Calculated properties

orthorhombic Li2Hf3N4 (Immm) was studied in r2SCAN meta-GGA, where its density equals 9.24 g/cm³, its E_compound − E_competing phases equals 78 meV atom⁻¹, its E_coh equals 6.15 eV/atom and its total density of states (TDOS) at E_F equals 0.16 per eV per atom. rhombohedral Sc3Zr5Ga2C5Br (R3m) was studied in r2SCAN meta-GGA, where its ΔH_f equals -0.95 eV/atom. Within r2SCAN meta-GGA, beta-Mg2V2O7 is found to have an OH* binding free energy ΔG_OH of 2.11 eV, a ΔG(OH* → O*) of 2.17 eV and an abs(ΔG_O* − ΔG_OH* − 1.6 eV) of 0.57 eV. Within r2SCAN meta-GGA, a (201)-oriented surface of orthorhombic NaRh2Au2In7 (Cmm2) (remark: on the In side of (201), C next to Rh, O to In, Na and Rh) is found to have a r2SCAN CO2(g) dissociative chemisorption barrier of 1.05 eV, an energy barrier for CO2 dissociation from the molecularly adsorbed state (r²SCAN) of 1.63 eV, a DFT-r2SCAN transition-state energy for bond cleavage in CO2 of 1.05 eV and an E_FS(CO2 dissociation, adjacent fragments, r²SCAN) of 0.65 eV. monoclinic Ba3Si6O12N2 (Cm) was studied in r2SCAN meta-GGA, where its magnetization M equals 0.00 μ_B/atom. A Vac_O^0 center in α-CuNb2O6 (oxygen-rich environment) was studied in r2SCAN meta-GGA, where its formation energy equals 3.67 eV. orthorhombic Y3Cu5 (Cmcm) was studied in r2SCAN meta-GGA, where its shear elastic modulus equals 18 GPa and its Young's modulus of elasticity equals 50 GPa. Sr3SiO (Pnma) was studied in r2SCAN meta-GGA, where its calculated energy band gap equals 0.55 eV. In the lab, it shows an optical gap of 0.84 eV (from a Tauc plot for a direct gap, at room temperature, by diffuse reflectance, on a pressed powder). triclinic Na5Li(C2O4)3 (P-1) was studied in r2SCAN+rVV10, where its E_compound − E_competing phases equals 37 meV atom⁻¹. Within r2SCAN meta-GGA, trigonal Pm2Y2O5Se (P-3m1) is found to have a density of 6.46 g/cm³ and an E_compound − E_competing phases of 71 meV atom⁻¹. Within HSE06 hybrid DFT, rhombohedral SrPbTe2 (R-3m) is found to have a calculated E_g (direct) of 2.14 eV and a calculated band gap with SOC of 1.32 eV. Within r2SCAN meta-GGA, ScTi3N4 (Cmmm) is found to have a magnetization M of 0.00 μ_B/atom. Within r2SCAN meta-GGA, tetragonal Ni3Au2Al4 (I4/mmm) is found to have a K_0 of 161 GPa. tetragonal Sr2CoGeO6 (I4/mmm) was studied in r2SCAN+U, where its calculated energy band gap equals 0.00 eV. RhPt5Ge2 (Cm) was studied in r2SCAN meta-GGA, where its magnetization M equals 0.00 μ_B/atom. A (100)-oriented surface of monoclinic CoCu4Ge (P2_1/m) (slab: large) was studied in r2SCAN meta-GGA, where its ΔE_H* (r2SCAN) equals -0.44 eV, its ΔE_Cl* (r2SCAN) equals -1.33 eV and its difference in adsorption energies (H minus Cl) at the r²SCAN level equals 0.89 eV. hexagonal Na2TaNbTe4 (P-6m2) was studied in r2SCAN+rVV10, where its density equals 6.91 g/cm³ and its E_coh equals 4.09 eV/atom. The (0001) surface of Fe12CN2 (P312) was studied in r2SCAN meta-GGA, where its γ_surf equals 2.12 J/m2. Within r2SCAN meta-GGA, monoclinic HgBe7Te8 (C2) is found to have a ΔH_f of -0.41 eV/atom. Within r2SCAN meta-GGA, a (0001)-oriented surface of hexagonal MgW2CN2 (P6_3/mmc) is found to have a vacuum work function of 3.08 eV. hexagonal Sc2Nb2Al3 (P6/mmm) was studied in r2SCAN meta-GGA, where its density equals 4.66 g/cm³, its E_coh equals 4.97 eV/atom and its total density of states (TDOS) at E_F equals 0.545 per eV per atom. Within HSE06, as a correction to r2SCAN+rVV10, a (010)-oriented surface of monoclinic BiGaHf2Ti4O16 (P2/c) is found to have a HSE06 ionization potential of 9.09 eV and a depth of the HSE06 conduction band minimum below the vacuum level of 5.98 eV. A (11-20)-oriented surface of hexagonal BaNiCu4 (P-6m2) (spin polarisation off) was studied in r2SCAN meta-GGA, where its vacuum work function equals 3.32 eV. Within r2SCAN meta-GGA, orthorhombic Ga2GeO5 (Pnnm) is found to have a ΔH_f of -1.97 eV/atom.